DFT results

Ti₂CO [P3̄m1], using the Ti₂CN cell parameters by SCAN+rVV10 → theoretical electronic band gap 0.0 eV
CaMgAu₂ [P4/mmm], +3.6% shear deformation between [100] and [001] by MGGAC → theoretical electronic band gap 0.0 eV
AgNCO [Cmcm], (010)-plane biaxial strain: +1.6%, cell clamped out of plane by RS-DDH → theoretical electronic band gap 4.1 eV; vs experiment: unstrained AgNCO (Cmcm): optical gap = 4.0 eV (optical)
HfRu₂Ga [Immm] by HSE06 hybrid DFT → theoretical electronic band gap 0.0 eV
CaRu₂Ge₂ [I4/mmm] by HSE06 hybrid DFT → theoretical electronic band gap 0.0 eV
BaMg₂O₃ [Immm] by DD-r2SCANH → theoretical electronic band gap 5.9 eV
InScO₃ [R32] by HISS → theoretical electronic band gap 5.4 eV
Sn₃PtS₄Se₂Te₂ [P1] by r2SCAN+D3(BJ) → theoretical electronic band gap 0.9 eV
Tl₂PbI₃Cl [Cm] by DD-RSH-CAM → theoretical electronic band gap 3.5 eV
B2NP [Pmc21] by DD-r2SCANH → theoretical electronic band gap 1.9 eV
Pt₃RhCu₂Al₆ [I4mm], under biaxial strain of -2% in the (001) plane by GGA-PBEsol → theoretical electronic band gap 0.0 eV
Ti₆SiAs [Pm3̄] by PBEsol+DMFT → theoretical electronic band gap 0.0 eV
Sr₂ThLi₂S₅ [C2/m] by r2SCAN+D4 → theoretical electronic band gap 2.0 eV
1T-tin disulfide by r2SCAN+rVV10 → theoretical electronic band gap 1.7 eV; vs experiment: band gap = 2.1 eV (n-type)
K₃Lu₃Se₄S₂ [C2/m] by CAM-B3LYP → theoretical electronic band gap 5.9 eV
TiW₂RuN₂ [Imm2] by HSE06 hybrid DFT → theoretical electronic band gap 0.0 eV